Within PBE, HgPtSe2 (space group C2/m) is found to have a formation energy of -0.26 eV per atom.
Mo3WS8 (space group Imm2) was studied in LDA (remark: doubtful), where its electron effective mass equals 0.54 m_0.
Within PBEsol, Zn3MgO4 (space group P3m1) (+1.6% (0001) biaxial strain, out-of-plane dimension fixed) is found to have an electron effective mass of 0.19 m_0.
Within HSE06@PBE, HfPtS2Se2 (space group P2/m) is found to have a computed direct gap E_g,dir of 1.443 eV.
Within AM05, Ba3P2As4I4 (space group P3m1) (remark: doubtful: it relaxed to a cell whose proportions differ from the given one's by over 8%) is found to have a cell volume per atom of 35.1 Å³ per atom.
Within PBE, NiMo12Si3 (space group Pmmm) is found to have a formation energy of -0.24 eV per atom.
Within MACE-MPA-0 (machine-learned potential), InPb2PO6 (space group P4/mmm) is found to have a formation energy of -1.42 eV per atom.
Fe6Mn6Nd2P7 (space group P-6) was studied in PBE, where its cell volume per atom equals 12.8 Å³ per atom.
Within PBE, Ni12Lu2P7 (space group P-6) is found to have a lattice constant a of 9.001 Å and a unit cell dimension c of 3.649 Å.
antiperovskite InSc3C (space group Pm-3m) was studied in PBE (remark: doubtful), where its average DOS within approximately ±0.2 eV of the Fermi level equals 0.147 states/eV per atom.
In experiments on unstrained TiO2 (anatase, I41/amd), the hole mass is 0.8 m_e (298 K). Within PBE, anatase TiO2 (space group I41/amd) (-3% biaxial strain in the (100) plane) is found to have a directional harmonic mean hole mass ⟨1/m_h*⟩⁻¹ of 1.417 m_0, a strain energy of 19.93 meV per atom and a half-trace of the in-plane stress tensor (compression negative) of -9.999 GPa.
Within LDA, PdPtGeSi (space group Pm) is found to have an average DOS within approximately ±0.2 eV of the Fermi level of 0.294 states/eV per atom.
Zn5Hg2S6Se (space group R3m) was studied in Stillinger-Weber (force field), where its elastic tensor component C44 equals 23.16 GPa.
Re4S3Se5 (space group P3m1) was studied in rev-vdW-DF2, where its formation energy equals -0.21 eV per atom.
IrO2 (space group P4_2/mnm) (+2% uniaxial deformation along [001]) was studied in r2SCAN, where its average DOS within approximately ±0.2 eV of the Fermi level equals 0.475 states/eV per atom, its strain energy equals 7.030 meV per atom and its stress along the uniaxial loading direction (positive for tension) equals 10.73 GPa.
Within PBE, Mo5W3N8 (space group Cm) is found to have an average DOS within approximately ±0.4 eV of the Fermi level of 0.399 states/eV per atom.
Sn2SSe (space group R-3m) was studied in HSEsol (remark: doubtful: the step to a band edge, which was taken from another method's bands, may not hold here), where its computed bandgap energy equals 0.00 eV.
Within HSEsol, TaVSe5 (space group Pmm2) is found to have a computed bandgap energy of 0.86 eV.
TiAl2SrO6 (space group P4/mmm) was studied in SevenNet-l3i5 (machine-learned potential) (remark: without LO-TO splitting), where its highest-frequency Γ mode without LO–TO splitting equals 983 1/cm.
Within GW (G₀W₀@PBE), Li4Cl3Br (space group C2/m) (+2.4% (010) biaxial strain) is found to have a computed bandgap energy of 7.75 eV.
Sn2HfZrO6 (space group P4/mmm) was studied in HSE06, where its computed direct gap E_g,dir equals 2.693 eV.
Within PET-MAD-S 1.6 (machine-learned potential), rock salt ScN (space group Fm-3m) (+1.6% (001) biaxial strain) is found to have a frequency of the lowest Γ-point optical mode (negative values denote imaginary frequencies) of 317.2 1/cm.
GaIn (space group Pm-3m) was studied in PBEsol, where its cell volume per atom equals 22.0 Å³ per atom.
Fe2PI (space group P-6m2) was studied in revPBE, where its net magnetic moment μ equals 1.09 μ_B/atom.
Within PET-OMAD-S (machine-learned potential), Ga3NPAs (space group P3m1) (remark: without LO-TO splitting) is found to have a highest-frequency Γ mode without LO–TO splitting of 551 1/cm.
Measurements on Si0.5Ge0.5 (diamond-type random alloy, Fd-3m) find a highest zone-centre phonon of 490 cm⁻¹ (film, 300 K, Raman scattering). Within LDA, wurtzite SiGe (space group P63mc) (-3.6% uniaxial strain along [0001], other dimensions held) (remark: without LO-TO splitting) is found to have a highest-frequency Γ mode without LO–TO splitting of 435 1/cm.
Within PET-OMAD-S (machine-learned potential), Al5P2As2Sb (space group I-4m2) is found to have a frequency of the lowest Γ-point optical mode (negative values denote imaginary frequencies) of 59.97 1/cm.
Within optB88-vdW, MoVS3Se (space group P3m1) is found to have a net magnetic moment μ of 0.14 μ_B/atom.
Al2Cu3Ni3 (space group R3m) (pressure: 3 GPa) was studied in PBEsol, where its average DOS within approximately ±0.2 eV of the Fermi level equals 0.495 states/eV per atom.
Experimentally, unstrained CuLaOS (P4/nmm) has a = 4, c = 8.53 Å. Experimentally, unstrained CuLaOS (P4/nmm) has a density of 6.14 g/cm³ (measured density). Within PBE, CuLaOS (space group P4/nmm) (+1.5% (110) biaxial strain) is found to have a lattice constant a of 4.003 Å, a unit cell dimension c of 8.683 Å, a mass density of 5.983 g/cc, a mean nearest-neighbour distance of 2.402 Å, a d_min(Cu–first shell) of 2.432 Å and a maximum first-shell bond length around copper of 2.432 Å.
Within PBE, TiMoHfN3 (space group P3m1) is found to have an average DOS within approximately ±0.2 eV of the Fermi level of 0.510 states/eV per atom.
Within PBEsol, WTa (space group Cmmm) (remark: without LO-TO splitting) is found to have a highest-frequency Γ mode without LO–TO splitting of 200 1/cm.